{"compound": "HfZr4C4N", "space_group": "I4/mmm", "method": "MACE-MPA-0 (machine-learned potential)", "V/N [Å^3/atom]": 12.9}
{"compound": "rhombohedral KLaS2", "space_group": "R-3m, #166", "experimental value": "volume = 28.79 Å³/atom (300 K, diffraction)", "method": "r2SCAN meta-GGA", "V/N [Å^3/atom]": 29.2}
{"compound": "MgAlInTe4", "space_group": "Ama2", "method": "HSE06 hybrid DFT", "V/N [Å^3/atom]": 34.2}
{"compound": "tetragonal Fe4Mo", "space_group": "I4/mmm, #139", "method": "r2SCAN meta-GGA", "remark": "doubtful", "V/N [Å^3/atom]": 12.4}